Crystal & Symmetry & Case & Method & Remark & Result & experimental value \\
\hline
defect chalcopyrite CdIn2Se4 & - & - & PBE+D3(BJ) & - & E − E(I-42m) -0.29 meV atom⁻¹ & - \\
InBAsP & Pmm2 & - & PBE & - & average volume per atom 19.4 A^3/atom & - \\
Hf3Si4C3Ge4 & R3m & - & r2SCAN+rVV10 & - & ρ 6.904 g/cm³; mean nearest-neighbor separation 2.180 angstrom; unit-cell parameter a 3.282 angstrom; cell length c 75.37 angstrom; average distance from the Hf site to its first coordination shell 2.823 angstrom & - \\
Ta2O5 & I4/mmm & - & AM05 & - & theoretical lowest direct bandgap 1.618 eV & Ta2O5 (Amm2): band gap = 4.0 eV (powder, diffuse reflectance) \\
Mn3Co2Ni7 & P2/m & biaxially strained by -1.6% in the (001) plane & MACE-MPA-0 (machine-learned potential) & - & energy relative to the unstrained structure 6.906 meV atom⁻¹; average of the two in-plane principal stresses (tension taken as positive) -6.179 GPa & - \\
Ge2SbInS5 & P3m1 & - & HSE06 & - & theoretical E_gap 1.00 eV & - \\
Ba3ZrTi2O9 & P4/mmm & biaxially strained by +1% in the (001) plane & PET-MAD-S 1.6 (machine-learned potential) & - & energy relative to the unstrained structure 2.743 meV atom⁻¹; average of the two in-plane principal stresses (tension taken as positive) 3.195 GPa & - \\
InGaAl2O6 & Cm & - & PBE & doubtful & mh* (harmonic average over directions) 3.617 m₀ & - \\
In5Al2SbAs6 & Imm2 & - & PBE & - & average volume per atom 28.9 A^3/atom & - \\
Ga4NPAs2 & R3m & - & PET-OMat-S (machine-learned potential) & - & formation enthalpy -0.18 eV/atom & - \\
LiAlO2 & I4/mmm & at 8 GPa & LDA & - & theoretical E_gap 1.59 eV & - \\
TiTaCo3Al3 & R-3m & - & PBEsol & - & formation enthalpy -0.26 eV/atom & - \\
CoPdSi2 & P21/m & under +1.2% shear between [100] and [010] & SevenNet-l3i5 (machine-learned potential) & - & energy relative to the unstrained structure 0.289 meV atom⁻¹; shear stress τ 0.582 GPa & - \\
Li2TaNbS6 & R3 & - & MACE-MPA-0 (machine-learned potential) & without LO-TO splitting & top zone-centre optical mode 437 cm⁻¹ & - \\
ZrSiO4 & F-43m & - & LDA & doubtful: it includes the strain energy of another functional's geometry & formation enthalpy -3.21 eV/atom & ZrSiO4 (phase not stated): formation enthalpy = -2024 kJ/mol, or -3.4961 eV/atom (single crystal, 298.15 K, derived from oxide decomposition equilibrium) \\
RuIr & P-6m2 & -1.2% biaxial strain in the (0001) plane & PBE & doubtful & energy relative to the unstrained structure 8.525 meV atom⁻¹ & - \\
MgAl2CGe & P3m1 & at 4.5 GPa & PBE & - & theoretical E_gap 0.00 eV & - \\
W4MoCAs4 & P3m1 & - & PET-OMat-S (machine-learned potential) & - & formation enthalpy 0.14 eV/atom & - \\
MoWO6 & Amm2 & biaxially strained by +1.6% in the (001) plane & PET-OMat-S (machine-learned potential) & - & energy relative to the unstrained structure 6.990 meV atom⁻¹; average of the two in-plane principal stresses (tension taken as positive) 4.552 GPa & - \\
MgCNi3 & Pm-3m & - & LAK & doubtful: it includes the strain energy of another functional's geometry & formation enthalpy -0.03 eV/atom & - \\
hcp Zn & P63/mmc & - & PBE & - & ρ 7.223 g/cm³; mean nearest-neighbor separation 2.688 angstrom; unit-cell parameter a 2.688 angstrom; cell length c 4.804 angstrom; mean bond length between the Zn site and its 12 nearest neighbours 2.774 angstrom & density = 7144 kg/m³ (293 K), a = 2.664, c = 4.945 Å (hcp, 298 K) \\
Al3PAsSb & P3m1 & - & PET-OMAD-S (machine-learned potential) & - & lowest zone-center optical phonon frequency (negative if imaginary) 51.72 cm⁻¹ & - \\
SnGeSi6 & P-42m & at 2 GPa & GW (G0W0 from PBE) & - & theoretical E_gap 0.51 eV & - \\
InGaAlN3 & P3m1 & - & HSE06@PBE & - & theoretical E_gap 1.61 eV & - \\
In5AlP4As2 & Cm & - & LDA & - & theoretical E_gap 0.47 eV & - \\
CrMnP2 & P-3m1 & lattice fixed to that of CrMnAs2 & r2SCAN & - & theoretical E_gap 0.00 eV & - \\
ScBi2RuO6 & R3 & - & SevenNet-l3i5 (machine-learned potential) & - & elastic constant C44 49.51 GPa; ν_VRH 0.349; polycrystalline longitudinal sound velocity 4.519 km/s; isotropic aggregate VS 2.176 km/s; θD^el 306.9 K & - \\
FeCoPtNi & Pmmm & -1% [010] uniaxial strain & PBE & doubtful & mean carrier speed at the Fermi energy 3.513 10⁵ m/s & - \\
Zr3Ta5C8 & R-3m & - & MACE-MPA-0 (machine-learned potential) & - & lowest zone-center optical phonon frequency (negative if imaginary) 62.14 cm⁻¹ & - \\
Mn2HfTiO6 & R3 & - & SevenNet-l3i5 (machine-learned potential) & - & elastic constant C44 40.29 GPa; ν_VRH 0.348; polycrystalline longitudinal sound velocity 6.021 km/s; isotropic aggregate VS 2.908 km/s; θD^el 426.9 K & - \\
Ba2FeMoSe6 & I4/m & - & PBEsol & doubtful: the average over energy may be far from the value at the Fermi level itself, and can even change the other way & DOS near EF (about ±0.2 eV) 0.507 states/eV per atom & - \\
SnC & P63mc & - & HSE06@PBE & - & theoretical lowest direct bandgap 1.694 eV & - \\